Benchmark for C3H3CsN2O3S (P21/c)

Volume
- calculated, r2SCAN+rVV10: 12.98 Å³/atom
- measured: 13.60 Å³/atom (298 K, diffraction)